formula	space group	system	measured	functional	remark	result
rhombohedral La<sub>2</sub>AgAu	R3m, rhombohedral	-	-	PET-MAD-S 1.6 (machine-learned potential)	-	volume 30 Å³/atom
fcc Pd	-	uniaxially strained by +0.8% along [111]	unstrained Pd (Fm-3m): volume 14.71 Å³/atom (diffraction)	GFN1-xTB (tight binding)	-	volume 16 Å³/atom
tetragonal RbAlO<sub>2</sub>	I-42d, tetragonal	-	-	GGA-PBEsol	-	hole mass (harmonic mean over directions) 1.801 m_e; shear modulus (Hill average) 30.28 GPa; Young's modulus (Hill average) 79.79 GPa; elastic constant C11 153.2 GPa; elastic constant C12 22.77 GPa; elastic constant C13 56.38 GPa
trigonal InGaBP<sub>3</sub>	P3m1, trigonal	-	-	GW (G₀W₀@PBEsol)	-	calculated band gap 0.7 eV
trigonal GaSnSb	P-3m1, trigonal	-	-	GGA-PBEsol	-	elastic constant C33 88.91 GPa; elastic constant C44 22.49 GPa; Poisson's ratio (Hill average) 0.278; Vickers hardness (empirical estimate) 3.605 GPa; longitudinal speed of sound in a polycrystal 3.738 km/s; transverse speed of sound in a polycrystal 2.074 km/s
monoclinic BaCa<sub>4</sub>O<sub>5</sub>	C2/m, monoclinic	-	-	r2SCAN meta-GGA	-	mean distance from the Ca site to its 6 nearest neighbours 2.447 Å
cubic Laves phase TaCr<sub>2</sub>	-	uniaxially strained by +2% along [111]	-	PET-OMAD-S (machine-learned potential)	without LO-TO splitting	top optical phonon 371 cm-1
monoclinic SrSbAs<sub>2</sub>	C2/m, monoclinic	-	-	vdW-DF2	-	volume 32 Å³/atom
rhombohedral MgHg<sub>3</sub>ZnTe<sub>5</sub>	R3m, rhombohedral	-	-	SOGGA11	-	mean electron mass 0.07 m_e
tetragonal Cd<sub>5</sub>SSe<sub>4</sub>	I-4, tetragonal	-	-	HSE06 hybrid DFT	-	calculated smallest direct gap 1.613 eV
rhombohedral TaWMoP<sub>3</sub>	R3, rhombohedral	-	-	GGA-PBEsol	-	energy of formation -0.8 eV/atom
NaRuF6	P312	-	-	r2SCAN meta-GGA	-	net moment 0.4 μB/atom